| formula | symmetry | case | functional | remark | result | experiment |
|---|---|---|---|---|---|---|
| Ti8Ni2CuAg | I4/mmm | - | EAM (force field) | - | modulus of rigidity (Hill average) 31.21 GPa; VRH Young's modulus 85.14 GPa; highest Gamma-point phonon wavenumber of the calculated cell 293.1 cm^-1; ΔH_mix relative to Ti₄NiCu (P4/mmm) and Ti₄NiAg (P4/mmm) 20.55 meV/atom; Poisson's ratio (Hill) 0.364; polycrystalline longitudinal elastic wave velocity vl 5.041 km/s | - |
| NbCoPtAl | F222, no. 22 | - | r²SCAN | - | net spin moment 0.31 Bohr magnetons per atom | - |
| TaMoN | Cm, no. 8 | B_N center, site fraction 1/12 | GGA-PBEsol | - | unit-cell edge length a 5.140 Å; b-axis length 2.962 Å; lattice parameter c 5.242 Å; average distance from the dopant site to its 6 nearest neighbors 2.165 Å; volumetric strain based on volume per atom 0.857 % | - |
| Ge₄Te₃SSe₄ | P1, no. 1 | - | PET-MAD-S 1.6+D3(BJ) (machine-learned potential) | - | atomic volume 29.8 Å³/atom | - |
| BaFeRhP₂ | I4̄m2, no. 119 | - | HSE | - | D(E) averaged from about 0.4 eV below to about 0.4 eV above EF 0.294 states/eV per atom | - |
| YbB₆ (ytterbium hexaboride) | Pm3̄m, no. 221 | - | r²SCAN | 4f levels left out | computed energy gap 0.00 eV | band gap 0.32 eV (cubic hexaboride (CsCl-type arrangement), single crystal, 30 K, ARPES with K-dosing and non-parabolic dispersion fits) |
| Zr2Ta3Si4 | P21/c | neutral Ta vacancy (14-fold site), 36-atom cell | r²SCAN | - | average displacement of first-nearest-neighbor atoms away from the defect site -0.014 Å; maximum atomic displacement in the host lattice 0.105 Å | - |
| zinc metasilicate ilmenite | - | Sb_Si center, site fraction 1/8 | vdW-DF-C09 | - | computed maximum gap around the Fermi energy 2.460 eV; computed E_gap (HOMO-LUMO) 0.000 eV | - |
| Ta₈Ga₂AlGeC₄ | Imm2, no. 44 | - | GGA-PBEsol | - | D(E) averaged from about 0.4 eV below to about 0.4 eV above EF 0.378 states/eV per atom; ΔH_mix relative to Ta₄GaAlC₂ (P6̄m2) and Ta₄GaGeC₂ (P6̄m2) 9.306 meV/atom | - |
| (110)-oriented ScZrRuFe surface | F4̄3m, no. 216 | film 8.9 angstroms in thickness | r²SCAN | - | D(E) averaged from about 0.2 eV below to about 0.2 eV above EF 0.846 states/eV per atom; spin polarization around the Fermi energy -37.56 %; largest local magnetic moment (spin contribution) 2.525 Bohr magnetons | - |
| (101̄1)-oriented CaMg₃ surface | P6₃/mmc, no. 194 | film 11.8 angstroms in thickness | GGA-PBEsol | - | E_surf 0.72 J m-2 | - |
| KNa2VO4 | I-42m | - | MS0 | doubtful: it includes the strain energy of another functional's geometry | formation energy -2.31 eV per atom | - |
| TiWO5 | Cm | (010) surface, 7.6 Å film | HSE | - | mean nearest-neighbour distance 1.754 Å; vertical distance between the film's topmost and bottommost nuclei 6.454 Å; minimum interatomic distance 1.671 Å | - |
| Sc2Mn3Al | R-3m | neutral Mn vacancy, 24-atom cell | HSE | - | D(E) averaged from about 0.4 eV below to about 0.4 eV above EF 0.574 states/eV per atom | - |
| Ti4CoAl3 | Cm | - | GGA-PBEsol | - | D(E) averaged from about 0.2 eV below to about 0.2 eV above EF 0.954 states/eV per atom | - |
| IrCo2AgAl4 | R-3m | (11-20) surface, 6.3 Å film | HSE | doubtful: it includes the strain energy of another functional's geometry | E_surf 1.58 J m-2 | - |